formula, symmetry, case, theory, result, experiment
Ba2AgBi, Fm-3m, electrons, HSE06 with spin–orbit coupling, 600 K Seebeck coefficient when doped to 1e+18 carriers per cubic centimeter -58 uV/K; 600 K Seebeck coefficient when doped to 1e+19 carriers per cubic centimeter -196 uV/K; 600 K Seebeck coefficient when doped to 1e+20 carriers per cubic centimeter -170 uV/K; 600 K Seebeck coefficient when doped to 1e+21 carriers per cubic centimeter -44 uV/K, -
GaCuOS, "P2_1/c, monoclinic", -, HSE06 with spin–orbit coupling, intrinsic conductivity per unit relaxation time (σ/τ) along the best-conducting principal axis at T = 900 K 0.0030 ×10¹⁸ per Ω m s; second-largest principal value of intrinsic σ/τ at 900 K 0.0028 ×10¹⁸ per Ω m s; smallest principal value of intrinsic σ/τ at 900 K 0.0026 ×10¹⁸ per Ω m s, -
MnPt, P4/mmm, -, DFT-r2SCAN, zero-point volume expansion 0.37 % of volume; 300 K volume 14.85 Å³ per atom; density at 300 K 13.98 g/cm³; bulk modulus K_0 in the static approximation 179 GPa; bulk modulus at 0 K 176 GPa; bulk modulus at 300 K 171 GPa, volume 14.66 Å³/atom (diffraction)
Pt2CoO6, "P-31m, trigonal", at 300 K, r2SCAN+U, median speed of the phonons responsible for heat conduction along the easiest heat-flow direction 2.0 km/s; median heat-carrier lifetime in the most thermally conductive direction 23 ps, -
hexagonal Gd2O2S, P-3m1, at 600 K, DFT-r2SCAN, third-order force as a percentage of the second-order force for classical thermal displacements 21; four-phonon percentage of the total scattering rate of heat-carrying phonons 9; percentage contribution of tunneling to thermal conductivity 2, -
orthorhombic perovskite ZnGeO3, -, -, DFT-r2SCAN, thermal expansion coefficient along the a axis at 300 K 11.8 ppm/K; thermal expansion coefficient along the b axis at 300 K 6.0 ppm/K; lattice thermal expansion coefficient (1/c)(dc/dT) at 300 K 6.7 ppm/K, -
AlCr5Se8, F-43m, at 600 K, DFT-r2SCAN, median mean free path (MFP) of heat-conducting phonons 70 nm; median velocity of the phonons responsible for heat conduction 2.4 km/s; median phonon lifetime (heat-carrying modes) 18 ps, -
ferroelectric Nb2Bi2PbO9, -, -, DFT-r2SCAN, maximum phonon frequency 883 1/cm; average phonon wavenumber 303 1/cm; Debye temperature θ_D from the average phonon frequency 582 K; maximum phonon gap width Δω_max 0 1/cm; zero-point energy (ZPE) 56.4 meV/atom; specific heat c_v at 298 K 0.297 J g⁻¹ K⁻¹, -